Q: What does LDA give for tetragonal Zn₂SnSiN₄ (I4̄, no. 82) (+2% biaxial strain in the (001) plane)?
A: The average volume per atom is 11.6 Å³ per atom.

Q: What does r2SCAN give for cubic MnRu₂As (Fm3̄m, no. 225)?
A: The average volume per atom is 13.5 Å³ per atom.

Task: estimate the BEEF-vdW result for tetragonal HfZr₂Cu (P4/mmm, no. 123).
Answer: average volume per atom 20.3 Å³ per atom

Q: What does BLYP give for La2AuAg3 (Pmm2)?
A: The average volume per atom is 26.9 Å³ per atom.

Q: What does PBEsol give for monoclinic Sc₃Se₂Te₂ (C2/m, no. 12)?
A: The average volume per atom is 24.7 Å³ per atom.

Q: What does r2SCAN give for SrS (R3m)?
A: The average volume per atom is 27.8 Å³ per atom.
In experiments on SrS (Fm-3m), the volume is 27.14 Å³/atom (diffraction).

Task: estimate the PBEsol result for monoclinic Cu₁₀InSn (C2/m, no. 12).
Answer: average volume per atom 12.9 Å³ per atom

Q: What does r2SCAN+SOC give for tetragonal YNi₂Si₂ (I4/mmm, no. 139) (+1% biaxial strain in the (110) plane)?
A: The average volume per atom is 15.0 Å³ per atom.
As measured, unstrained YNi2Si2 (I4/mmm) has a volume of 14.97 Å³/atom (diffraction).

Task: estimate the r2SCAN result for tetragonal Fr₅HF₄ (I4/m, no. 87).
Answer: average volume per atom 30.0 Å³ per atom

Task: estimate the PBEsol result for cubic YbPdCu₄ (F4̄3m, no. 216).
Answer: average volume per atom 13.9 Å³ per atom

Q: What does WC give for Y2AgAuTe (P-6m2)?
A: The average volume per atom is 25.7 Å³ per atom.

Task: estimate the r2SCAN result for rhombohedral Ta₂Ni₃Rh (R3̄m, no. 166).
Answer: average volume per atom 13.3 Å³ per atom